Crystal	Symmetry	Case	Method	Remark	Result	observed
Ba$_4$ZrO$_6$	R$\bar{3}$c	-	HSE06	-	calculated direct gap E$_g$^dir 4.58 eV	-
Ba$_2$CaPt$_3$O$_6$	Fmmm	-	HSE06	-	calculated direct gap E$_g$^dir 2.30 eV	-
Pr3Ga5O12	Ia-3d	-	HSE06	4f levels left out	calculated direct gap E$_g$^dir 4.88 eV	-
chalcopyrite ZnGeP$_2$	-	-	r2SCANh	-	calculated direct gap E$_g$^dir 2.08 eV; calculated density 4.18 g/cm3; energy above the convex hull of competing phases -43 meV/atom	smallest direct gap 2.39 eV (300 K, reflectance spectra), density 4.04 g/cm³ (chalcopyrite, 298 K)
IrGa$_3$	P4$_2$/mnm	-	r2SCANh	-	calculated direct gap E$_g$^dir 0.46 eV; calculated density 9.57 g/cm3; energy above the convex hull of competing phases 24 meV/atom	-
Y$_3$Ag$_4$Sb(SO$_4$)$_8$	Cm	no spin	r2SCANh	-	calculated direct gap E$_g$^dir 4.98 eV; calculated density 3.78 g/cm3	-
NaCaBN$_2$	Pnma	-	HSE06	-	calculated direct gap E$_g$^dir 3.00 eV	-
MgCu2SiTe4	I-42m, No. 121	-	r2SCAN+rVV10	-	calculated direct gap E$_g$^dir 1.11 eV	-
tetragonal HfO$_2$	-	-	HSE06	-	calculated direct gap E$_g$^dir 6.43 eV; calculated E$_g$^SOC 6.35 eV	HfO2 (monoclinic, P21/c): smallest direct gap 5.61 eV (powder, 300 K, diffuse reflectance); HfO2 (phase not stated): band gap 5.6 eV (approximate, gate dielectric)
CaAl$_2$S$_4$	Fddd	-	HSE06	-	calculated direct gap E$_g$^dir 4.73 eV	band gap 4.83 eV (single crystal, 13 K, optical absorption)
AgZn2AlO4	I-42m	-	r2SCANh	-	calculated direct gap E$_g$^dir 2.11 eV; calculated E$_g$^SOC 1.60 eV; calculated density 5.68 g/cm3; energy above the convex hull of competing phases 88 meV/atom	-
Sr$_2$Ag$_2$ZrS$_5$	C2/m	-	HSE06	-	calculated direct gap E$_g$^dir 1.47 eV	-
Cs3YTe3	C2/m	-	r2SCAN	-	calculated direct gap E$_g$^dir 2.48 eV	-
OsSbTe	P21/c	-	HSE06	-	calculated direct gap E$_g$^dir 1.91 eV; calculated E$_g$^SOC 1.47 eV	-
AgMg$_2$InSe$_4$	Cm	-	HSE06	-	calculated direct gap E$_g$^dir 1.14 eV; calculated E$_g$^SOC 1.12 eV	-
Ti2MnZnO6	R3, No. 146	-	HSE06	-	calculated direct gap E$_g$^dir 3.58 eV; calculated density 4.90 g/cm3; energy above the convex hull of competing phases 16 meV/atom	-
double perovskite Sr$_2$AlTaO$_6$	Fm$\bar{3}$m	-	r2SCAN	-	calculated direct gap E$_g$^dir 4.18 eV	-
CdInCrS$_4$	Imma	-	HSE06	-	calculated direct gap E$_g$^dir 2.54 eV	-
Ba$_4$Sn$_{11}$IrO$_{16}$	P1	-	HSE06	-	calculated direct gap E$_g$^dir 2.23 eV	-
Y$_2$Bi$_2$As$_2$Se$_3$	P$\bar{3}$m1	-	HSE06	-	calculated direct gap E$_g$^dir 1.56 eV	-
Ba$_2$AgInO$_4$	P4/mmm	-	HSE06	-	calculated direct gap E$_g$^dir 3.20 eV; calculated E$_g$^SOC 2.48 eV	-
InSiS3	P1	-	HSE06	-	calculated direct gap E$_g$^dir 3.62 eV; calculated E$_g$^SOC 3.54 eV	-
ordered CuAlTe$_{1.5}$Se$_{0.5}$	C2	-	HSE06	-	calculated direct gap E$_g$^dir 2.04 eV; calculated E$_g$^SOC 1.88 eV	-
BaZnO$_2$	Cmcm	-	HSE06	-	calculated direct gap E$_g$^dir 3.87 eV; calculated E$_g$^SOC 3.87 eV	-